First-principles data

Formula, Symmetry, System, Method, Calculated band gap [eV], lab value
RbTlIn2Cl4, "P2/m, monoclinic", under biaxial strain of +1.2% in the (010) plane, DD-RSH-CAM, 3.74, -
scandium orthotantalate, "P21/c, monoclinic", -, GW (G0W0@HSE06), 4.58, -
RbBrF2, "P63/mmc, hexagonal", shear strain of +1.5% between the [0001] and [1-100] directions, DFT (LDA), 2.69, -
vanadium diphosphide, "P6/mmm, hexagonal", -, DFT-HSE06, 0.00, -
BaSr2Zn3O6, "C2, monoclinic", pressurized to 4.5 GPa, DD-r²SCANH, 5.21, -
ordered Ga0.75Al0.25P0.25As0.75, "Pmm2, orthorhombic", -, DFT-HSE06, 1.90, -
BAl6Sb6As, "R3m, rhombohedral", -, DFT-HSE06, 0.27, -
KNa2CuO2, I4/mmm, -, DSH, 5.33, -
TiSnO4, I-4m2, 1 + 1 superlattice, DFT-HSE06, 3.93, -
β-TaNO, P21/c, -2% biaxial strain in the (001) plane, DD-r²SCANH, 3.04, "unstrained TaNO (P21/c): band gap 2.25 eV (powder, optical)"
MoW2N6, "C222, orthorhombic", pressurized to 1 GPa, HSE03+SOC, 1.21, -
HfCu5Al4, "P4/mmm, tetragonal", -, HISS, 0.00, -
Si5Ge, "P3m1, trigonal", -, DFT-HSE06, 1.07, -
ordered Zr2In0.5Al0.5, "P-6m2, hexagonal", -, DFT-HSE06, 0.00, -
TaMn2Ga, P4/mmm, -, DFT-HSE06, 0.00, -
L11 PtAg, R-3m, -, PBEsol+SOC, 0.00, -
MgZnSe2, R-3m, -, ωB97X, 5.53, -
Ba2BeN2, "I4/mmm, tetragonal", -, PBE0-1/3, 2.96, -
carbon ditelluride, "Pa-3, cubic", -, B3LYP, 2.26, -
InAl2As3, "Imm2, orthorhombic", "(001) in-plane biaxial strain of -3.6%, no out-of-plane cell relaxation", DFT-HSE06, 1.82, -
LiVCoAl, "F-43m, cubic", under biaxial strain of -2.4% in the (001) plane, DFT-HSE06, 0.72, -
Zn4InGaO7, P63/mmc, +1% uniaxial strain along [1-100], DFT-r2SCAN, 1.52, "Zn4InGaO7 (amorphous): optical gap 2.85 eV (298 K, nominal target composition, film Zn content differs, Tauc plot)"
B3N2P, "I-4m2, tetragonal", pressurized to 20 GPa, DFT-HSE06, 2.21, -
ordered V2Te0.25Se0.75, "I4mm, tetragonal", -, HSEsol, 0.00, -